First-principles data

When Zn2BeTe3 (Cc) is calculated with HSE06, the computed E_g^dir is 2.82 eV, the mass density is 5.44 g cm⁻³ and the energy relative to competing phases is 12 meV/atom.

We ran rev-vdW-DF2 on In(NO2)Cl2 (C2/c) and found that its energy relative to competing phases is 91 meV/atom.

When AlGeSbO6 (P312) is calculated with HSE06, the computed E_g^dir is 3.48 eV, the mass density is 6.13 g cm⁻³ and the energy relative to competing phases is 56 meV/atom.

We ran HSE06 on BiTeCl (P63mc) and found that its computed E_g^dir is 1.84 eV. In the lab, it shows a band gap of 0.77 eV (an absorption edge that doping may raise slightly, at 5 K, by infrared transmission, on thin flakes).

When YOBr3 (P21) is calculated with r2SCAN+rVV10, the mass density is 4.65 g cm⁻³, the energy relative to competing phases is 24 meV/atom and the atomization energy per atom is 4.26 eV atom⁻¹.

When KSrF3 (R3c) is calculated with r2SCAN, the ε_s is 6.

We ran HSE06 on PtGeAs (P21/c) and found that its computed electronic band gap is 0.2 eV.

When NaSrYWO6 (F-43m) is calculated with r2SCAN, the volume is 14 Å^3/atom.